r2SCAN+U predicts that trirutile CoTa2O6 has a largest atomic moment of 2.63 μB, a magnetisation of 0.00 T and a lead of parallel spins over the best other order of -3 meV per magnetic atom. DFT (r2SCAN) gives LiMn3Ge2Te6 in C2/m, monoclinic a largest atomic moment of 4.39 μB, a magnetisation of 0.54 T, a size of the spin polarisation at Fermi level of 100 % and a lead of parallel spins over the best other order of 35 meV per magnetic atom. DFT-PBEsol gives MgVN2 in R-3m, rhombohedral (remark: the magnetic order is undecided) a largest atomic moment of 0.27 μB, a magnetisation of 0.11 T, a size of the spin polarisation at Fermi level of 32 % and a lead of parallel spins over the best other order of 1 meV per magnetic atom. DFT (r2SCAN) gives YZr9O20 in P1, triclinic (remark: the magnetic order is undecided) a largest atomic moment of 0.48 μB, a magnetisation of 0.03 T and a lead of parallel spins over the best other order of 0.0 meV per magnetic atom. DFT (r2SCAN) predicts that CaMn2N2 in P-3m1, trigonal has a largest atomic moment of 3.45 μB, a magnetisation of 0.00 T and a lead of parallel spins over the best other order of -462 meV per magnetic atom. DFT (r2SCAN) predicts that Li5Zn2Ni3In5O15 in Cm has a largest atomic moment of 1.63 μB, a magnetisation of 0.00 T and a lead of parallel spins over the best other order of -35 meV per magnetic atom. DFT (r2SCAN) predicts that orthorhombic Ba2LaCu3O7 has a largest atomic moment of 0.43 μB, a magnetisation of 0.00 T, a size of the spin polarisation at Fermi level of 0.00 % and a lead of parallel spins over the best other order of -28 meV per magnetic atom. DFT (r2SCAN) predicts that Cs11In2O6 in P21/c, monoclinic has a largest atomic moment of 0.02 μB, a magnetisation of 0.01 T and a size of the spin polarisation at Fermi level of 38 %. DFT (r2SCAN) gives BaRu3O6 in Cmcm, orthorhombic (remark: the magnetic order is undecided) a largest atomic moment of 0.92 μB, a magnetisation of 0.00 T and a lead of parallel spins over the best other order of 0.0 meV per magnetic atom. DFT (r2SCAN) gives hexagonal NiSe in P63/mmc a largest atomic moment of 1.13 μB, a magnetisation of 0.00 T and a lead of parallel spins over the best other order of -179 meV per magnetic atom. r2SCAN+U predicts that ordered TiTa0.5Nb0.5O4 in P1, triclinic (remark: the magnetic order is undecided) has a largest atomic moment of 0.68 μB, a magnetisation of 0.17 T and a lead of parallel spins over the best other order of 0.0 meV per magnetic atom. DFT (r2SCAN) predicts that Fe2NiBe2Ga in P4/mmm has a largest atomic moment of 2.60 μB, a magnetisation of 0.00 T, a size of the spin polarisation at Fermi level of 0.00 % and a lead of parallel spins over the best other order of -37 meV per magnetic atom. DFT (r2SCAN) gives Gd9Ti6TaO28 in P1, triclinic (remark: the magnetic order is undecided) a largest atomic moment of 6.86 μB, a magnetisation of 0.15 T and a lead of parallel spins over the best other order of -3 meV per magnetic atom. r2SCAN+U predicts that Na2CuTiO4 in P-1, triclinic (remark: the magnetic order is undecided) has a largest atomic moment of 0.68 μB, a magnetisation of 0.14 T and a lead of parallel spins over the best other order of 0.0 meV per magnetic atom. DFT (r2SCAN) predicts that eta-Mn3N2 has a largest atomic moment of 3.39 μB, a magnetisation of 0.00 T, a size of the spin polarisation at Fermi level of 0.00 % and a lead of parallel spins over the best other order of -263 meV per magnetic atom. As measured, it has an ordered moment of 3.4 μB (for Mn, 11 K, neutron powder diffraction). r2SCAN+U gives CaCo2Sb2O8 in Cmce, orthorhombic a largest atomic moment of 2.59 μB, a magnetisation of 0.00 T and a lead of parallel spins over the best other order of -9 meV per magnetic atom. DFT (r2SCAN) gives NiAs-type VTe a largest atomic moment of 2.55 μB, a magnetisation of 0.00 T and a lead of parallel spins over the best other order of -149 meV per magnetic atom. DFT (r2SCAN) predicts that MnIr8 in I4/mmm, tetragonal has a largest atomic moment of 3.32 μB, a magnetisation of 0.11 T, a size of the spin polarisation at Fermi level of 5 % and a lead of parallel spins over the best other order of 187 meV per magnetic atom. r2SCAN+U gives ordered Ba0.5Sr0.5ThV2O6 in Pm, monoclinic a largest atomic moment of 1.49 μB, a magnetisation of 0.00 T and a lead of parallel spins over the best other order of -15 meV per magnetic atom. r2SCAN+U predicts that GaVO3 in R-3 has a largest atomic moment of 1.50 μB, a magnetisation of 0.00 T and a lead of parallel spins over the best other order of -18 meV per magnetic atom. DFT (r2SCAN) predicts that TbTa4Fe10Al5 in I4/mmm, tetragonal (remark: 4f moments left out) has a largest atomic moment of 2.34 μB, a magnetisation of 0.00 T and a size of the spin polarisation at Fermi level of 0.00 %. DFT (r2SCAN) gives modified-fluorite RuO2 a largest atomic moment of 0.57 μB, a magnetisation of 0.00 T, a size of the spin polarisation at Fermi level of 0.00 % and a lead of parallel spins over the best other order of -6 meV per magnetic atom. DFT (r2SCAN) gives CeTa3S6 in P6322, hexagonal (remark: the magnetic order is undecided) a largest atomic moment of 1.01 μB and a magnetisation of 0.00 T. r2SCAN+U predicts that Ca4FeAl5Si6O24(OH)2 in Pm, monoclinic has a largest atomic moment of 3.94 μB, a magnetisation of 0.00 T and a lead of parallel spins over the best other order of -7 meV per magnetic atom. PBE0 predicts that KOsF6 in R-3 (remark: the magnetic order is undecided) has a largest atomic moment of 1.46 μB, a magnetisation of 0.00 T and a lead of parallel spins over the best other order of -1 meV per magnetic atom. DFT (r2SCAN) predicts that Ti6In2N in I4/mmm, tetragonal (remark: the magnetic order is undecided) has a largest atomic moment of 0.44 μB, a magnetisation of 0.22 T and a size of the spin polarisation at Fermi level of 51 %. r2SCAN+U predicts that Sr6Ni5O15 in R32, rhombohedral (remark: the magnetic order is undecided) has a largest atomic moment of 1.68 μB, a magnetisation of 0.07 T and a lead of parallel spins over the best other order of -1 meV per magnetic atom. r2SCAN+U predicts that CuHg3O4 in P21/c has a largest atomic moment of 0.64 μB, a magnetisation of 0.00 T and a lead of parallel spins over the best other order of -18 meV per magnetic atom. r2SCAN+U gives LuCu2O4 in C2/c, monoclinic a largest atomic moment of 0.64 μB, a magnetisation of 0.00 T and a lead of parallel spins over the best other order of -3 meV per magnetic atom. DFT (r2SCAN) predicts that YTa2O6 in Pmc21, orthorhombic (remark: the magnetic order is undecided) has a largest atomic moment of 0.15 μB, a magnetisation of 0.00 T, a size of the spin polarisation at Fermi level of 0.00 % and a lead of parallel spins over the best other order of -1 meV per magnetic atom. DFT (r2SCAN) gives ilmenite FeTiO3 in R-3, rhombohedral a largest atomic moment of 3.51 μB, a magnetisation of 0.91 T and a lead of parallel spins over the best other order of 24 meV per magnetic atom. When it is measured, the ordered moment is 4 μB (ilmenite, for Fe). DFT (r2SCAN) predicts that Mg8Ni3Mn2O13 in P1, triclinic has a largest atomic moment of 4.12 μB, a magnetisation of 0.09 T and a lead of parallel spins over the best other order of -50 meV per magnetic atom.